According to DFT-PBEsol, ordered MgSe₀.₁₂₅Te₀.₈₇₅ (Pmm2) (uniaxial strain ε = +1.5% along [010]) has a hole mass (harmonic mean over directions) of 0.431 m_e, an energy relative to the unstrained cell of 0.744 meV/atom and a uniaxial stress, positive in tension of 0.488 GPa.

According to AM05, Cr4GeC2As (P-6m2) has a density of states within about 0.2 eV of the Fermi level of 1.014 states/eV per atom, a spin polarisation near the Fermi level of 39.16 % and a largest spin moment on one atom of 1.322 μB.

At the MACE-MPA-0 (machine-learned potential) level, Mo1 Nb1 W5 (Cm) (ε_biax = -1.5% in the (001) plane) shows a volume of 16.1 Å³ per atom.

At the DFT-r2SCAN level, Sr2PbH8 (C2/m) shows a volume of 15.3 Å³ per atom.

At the DFT-PBEsol level, Ge1 Ti1 (P-6m2) (constrained to the SnGe lattice) shows a density of states within about 0.2 eV of the Fermi level of 1.267 states/eV per atom, a mean Fermi velocity of 1.483 10⁵ m/s, a spin polarisation near the Fermi level of 7.42 % and a largest spin moment on one atom of 0.971 μB.

According to DFT-r2SCAN, Au3 La4 Zn1 (Pmm2) has a lowest optical phonon at the zone centre (negative if imaginary) of 17.19 cm⁻¹.

According to PBEsol+DMFT, Se1 Ti3 (Cmcm) has a largest lasting moment of a d shell in the paramagnet of 0.152 μB, a largest instantaneous moment of a d shell of 1.664 μB and a mass enhancement of the quasiparticles of 1.225.

At the PET-OMat-S (machine-learned potential) level, Ag7 F31 Zr6 (R-3) shows a volume of 13.1 Å³ per atom. Experimentally, Ag7 F31 Zr6 (R-3) has a volume of 12.61 Å³/atom (diffraction).

At the optB88-vdW level, Ba3 O12 Sr1 Ti4 (Amm2) (remark: doubtful: it includes the strain energy of another functional's geometry) shows a formation energy of -3.67 eV per atom.

At the TM level, Au1 Fe4 Mo1 (F-43m) (ε_biax = -1% in the (001) plane) (remark: doubtful) shows a theoretical band gap of 0.00 eV.

At the TM level, Li1 Pt2 Ta1 (P4/mmm) shows a density of states within about 0.2 eV of the Fermi level of 0.531 states/eV per atom.

At the DFT (LDA) level, Se1 Sn1 Te1 Zn1 (Amm2) shows a lowest optical phonon at the zone centre (negative if imaginary) of -87.63 cm⁻¹.